First-principles data

PaO2F [#166] / r²SCAN+rVV10 / net magnetization: 0.00 μ_B/atom
Hf2TaB6 [#194] / r²SCAN / cell volume per atom: 9.6 Å³/atom
ilmenite-type MnGeO3 [R-3] / r²SCAN+rVV10 / largest atom-resolved magnetic moment: 4.09 μB / saturation magnetization: 0.00 T / energy gain of the FM state over the most stable alternative spin configuration: -61 meV per magnetic atom; vs experiment: ordered moment 4.6 μB (for Mn, at 4.2 K, by neutron diffraction, on a powder)
YMn3Co2 [#65] / r²SCAN / cell volume per atom: 15.5 Å³/atom
Cs2TlMoF6 [#225] / r²SCAN / cell volume per atom: 20.8 Å³/atom; vs experiment: volume 20.72 Å³/atom (diffraction)
Ni2MnSn [#123] / r²SCAN / enthalpy of formation: -0.22 eV/atom; vs experiment: Ni2MnSn (Fm-3m): formation enthalpy -118.8 kJ/mol (298 K, direct reaction calorimetry)
Eu2O3 [#12] / r²SCAN / largest atom-resolved magnetic moment: 5.97 μB / saturation magnetization: 1.91 T / energy gain of the FM state over the most stable alternative spin configuration: 5 meV per magnetic atom
Ba2LaTaO6 [#87] / PBEsol, harmonic / PBEsol frequency of the lowest zone-center optical mode (imaginary given as negative): -52 1/cm / highest zone-centre vibrational frequency in PBEsol neglecting LO–TO splitting: 777 1/cm / PBEsol frequency of the softest cell-doubling mode (negative values denote imaginary modes): 22 1/cm / largest imaginary phonon frequency from PBEsol (shown as negative, 0 if none): -52 1/cm / PBEsol highest phonon frequency ω_max: 777 1/cm
VIrAl [P63/mmc] / GGA-PBE / enthalpy of formation: -0.55 eV/atom
ZrNiGa2 [#63] / r²SCAN / cell volume per atom: 15.3 Å³/atom
HfTa3Se2 [#99] / r²SCAN+rVV10 / cell volume per atom: 19.4 Å³/atom
Sc2Zr3Sb3 [#193] / r²SCAN / theoretical density: 6.77 g/cm^3 / ΔE vs. competing phases: 66 meV atom⁻¹ / cohesive energy: 4.89 eV/atom / N(E_F): 0.82 per eV per atom
Li2MgSnS4 [Pc] / r²SCAN / net magnetization: 0.00 μ_B/atom
LiCo5O8 [F-43m] / r²SCAN+U / largest atom-resolved magnetic moment: 2.83 μB / saturation magnetization: 0.00 T / energy gain of the FM state over the most stable alternative spin configuration: -26 meV per magnetic atom
B4O5S [P21/m] / r²SCAN+rVV10 / theoretical density: 2.14 g/cm^3 / ΔE vs. competing phases: 97 meV atom⁻¹ / cohesive energy: 6.39 eV/atom
Cd3GaSb3 [#29] / r²SCAN+rVV10 / net magnetization: 0.00 μ_B/atom